Simulation summary

Formula  Space group  System  Functional  Result  observed
barium strontium copper antimonide (BaSrCuSb2)  Cmc21, orthorhombic  -  HSE06  E_form -0.81 eV/atom  -
SrPdCuGe2  I-4m2  -  PBEsol  DOS within ~0.2 eV of EF 0.471 states/eV per atom; isotropic shear modulus μ (Hill approximation) 35.84 GPa; E_VRH 94.47 GPa; elastic constant C11 150.2 GPa; elastic constant C12 40.09 GPa; elastic constant C13 66.54 GPa  -
K2NbO3F  I4mm, tetragonal  -  HSEsol  computed Eg^dir 3.926 eV  -
H6O2ICl  R3m, rhombohedral  -  HSE12s  computed bandgap energy 5.67 eV  -
magnesium zinc sulfide (MgZnS2)  P-4m2, tetragonal  +2% biaxial strain in the (001) plane  PET-OMat-S (machine-learned potential)  mean atomic volume 22.0 A^3/atom  -
orthorhombic strontium zirconate  Pnma, orthorhombic  -  LDA  mean atomic volume 13.4 A^3/atom  volume = 13.79 Å³/atom (diffraction)
ZrTi2Ni3Si3  P3m1  +1.5% biaxial strain in the (0001) plane  QSGW  computed Eg^dir 1.369 eV  -
Sc-Cu-Zn compound Sc2CuZn3  R-3m, rhombohedral  -  r²SCAN  phonon contribution to the basal-plane electrical resistivity at 300 K 26.06 micro-ohm cm; 300 K lattice-scattering resistivity along c 26.76 micro-ohm cm; electron-phonon coupling strength λ 0.379; 300 K electron mean free path 5.435 nm  -